First-principles data

formula  space group  functional  remark  result  experiment
hexagonal C (0001) on top of AgI (110)  -  r2SCAN+rVV10  -  shortest distance across 3.56 Å; interface dipole -0.151 eV  -
ZrN (100) on top of FeNi₃ (100)  -  r2SCAN+rVV10  -  work of separation 3.08 J/m²; shortest distance across 2.53 Å; contact potential -2.70 eV  -
In0.25Al0.75P/Al0.25Ga0.75As0.9375P0.0625 on In0.25Al0.75P(001)  -  HSE06 + spin-orbit coupling  -  electron barrier from the first layer into the second 0.366 eV; hole barrier from the first layer into the second -0.809 eV; calculated first layer's gap 2.20 eV; calculated second layer's gap 1.75 eV  -
α-W (110) on top of Ag₂BaSnS₄ (010)  -  r2SCAN+rVV10  this method failed a lab check: work of separation  work of separation 2.31 J/m²  -
Bi (0001)/AlF₃ (01−12) interface  -  r2SCAN+rVV10  -  spacing 2.07 Å  -
Cmcm YGe(111) on Cmcm NbB(111)  -  r2SCAN+rVV10  -  work of separation 2.87 J/m²; shortest distance across 2.13 Å; contact potential -0.485 eV  -
SrFI/BiITe bilayer  -  r2SCAN+rVV10  -  binding energy 9.45 meV/Å²; spacing 3.82 Å; interface dipole -0.0615 eV  -
CaSe (100) on top of cubic C (110), coincidence cell 2  -  r2SCAN+rVV10  -  shortest distance across 2.06 Å  -
RbSmO₂ (10-14) on top of Si (110)  -  r2SCAN+rVV10  -  work of separation 1.19 J/m²; shortest distance across 1.65 Å; interface dipole -3.34 eV  -
trigonal Pr₂O₃ (01-11) on top of Ge (111), coincidence cell 2  -  r2SCAN+rVV10  -  work of separation 1.59 J/m²; shortest distance across 1.86 Å; interface dipole -2.19 eV  -
P63/mmc Ti(0001) on P-3m1 La2O3(0001)  -  r2SCAN+rVV10  -  shortest distance across 2.01 Å; interface dipole 2.63 eV  -
NbAs₂ (10-1) on top of Ba₃As₁₄ (011), coincidence cell 2  -  r2SCAN+rVV10  this method failed a lab check: work of separation  work of separation 0.475 J/m²  -
Hf₃Si₂ (110) on top of cubic ZrO₂ (110)  -  r2SCAN+rVV10  -  shortest distance across 1.70 Å; interface dipole 2.26 eV  -
RuAl (111) on top of BaF₂ (111)  -  r2SCAN+rVV10  this method failed a lab check: work of separation  work of separation 1.07 J/m²  -
NiSb₂ (010) on top of Na₂HgO₂ (001)  -  r2SCAN+rVV10  this method failed a lab check: work of separation  work of separation 0.282 J/m²  -
CaGe₂O₅ (010) on CuGaSe₂ (101)  -  r2SCAN+rVV10 with HSE06 band edges  -  valence offset (film less substrate) -4.03 eV; conduction offset (film less substrate) -0.726 eV  -
NbO₁.₈₂N₀.₄₅ deposited on 4H-SiC  -  r2SCAN with hybrid band edges  a learned potential made the glass  hole barrier 1.32 eV  -
WSeTe on ZrSeS  -  r2SCAN+rVV10  unreliable, as it has next to no gap  binding energy 16.0 meV/Å²; spacing 3.60 Å; interface dipole -0.389 eV  -
ZrFe₆Ge₆  P6/mmm, No. 191  DFT-r2SCAN  -  largest atomic moment 2.54 μB; magnetisation 0.00 T; size of the spin polarisation at Fermi level 0.00 %; lead of parallel spins over the best other order -33 meV per magnetic atom  ordered moment = 1.96 μB (for Fe, 2 K, powder neutron diffraction)
PdSi (011) on top of Cu₂ZnSnS₄ (100)  -  r2SCAN+rVV10  this method failed a lab check: work of separation  work of separation 1.34 J/m²  -
I-42d CdSiAs2(101) on Fm-3m GeTe(110), fit 2  -  r2SCAN+rVV10  -  work of separation 0.450 J/m²; shortest distance across 2.71 Å; interface dipole -0.192 eV  -
TiAl (101) on top of InGaO₃ (0001)  -  r2SCAN+rVV10  -  shortest distance across 1.80 Å; interface dipole -0.140 eV  -
Cu₂O (110) on top of RbLuSe₂ (10-14)  -  r2SCAN+rVV10  -  work of separation 1.19 J/m²; shortest distance across 2.20 Å; interface dipole 0.893 eV  -
Au (111) on top of Ba₂HfS₄ (001)  -  r2SCAN+rVV10  this method failed a lab check: work of separation  work of separation 0.849 J/m²  -